Computed values

Within LDA, InCu₇O₄ in C2/m is found to have a calculated bandgap of 0.4 eV. Within PBE, Ta₂NbN₃ in Cm (-0.8% (001) biaxial strain) is found to have a V/N of 11 A^3/atom. Within PBEsol, BaHg₂Si₂S₇ in Pc (constrained to the BaHg₂Si₂Se₇ lattice) is found to have an average distance from each atom to its closest neighbor of 2.282 Å and an average S-site bond length (first coordination sphere) of 2.218 Å. CoAg3 in Pmm2 (+1.5% uniaxial strain along [100]) was studied in PBEsol, where its distance from cobalt to the furthest atom in its first coordination sphere equals 2.798 Å and its average lateral strain equals -0.509 %. Within PBE, Mo₃P in I4̄2m is found to have a lattice constant a of 9.833 Å, a cell length c of 4.844 Å, a crystal density of 9.043 g/cc, an average distance from each atom to its closest neighbor of 2.474 Å, a distance from molybdenum to the closest atom in its first coordination shell of 2.441 Å and a distance from molybdenum to the furthest atom in its first coordination sphere of 3.195 Å. When it is measured, a = 9.791, c = 4.826 Å (tetragonal alpha-V3S type, 300 K, powder XRD) and the density is 9.14 g/cm³ (tetragonal). Within PBE, FeRuCo₃Ni₃ in P4̄m2 (uniaxial strain ε = -1% along [100]) is found to have a net spin moment of 1.3 μ_B/atom. Ti7C3N4 in I4mm (+2% biaxial strain in the (001) plane) was studied in PBEsol, where its density of electronic states g(E) within roughly 0.4 eV on either side of the Fermi level equals 0.333 states/eV per atom, its strain energy E_s equals 14.65 meV atom⁻¹ and its half-trace of the in-plane stress tensor (compression negative) equals 11.84 GPa. Within PBE, MgGaTe₂I in P2/m is found to have a V/N of 33 A^3/atom.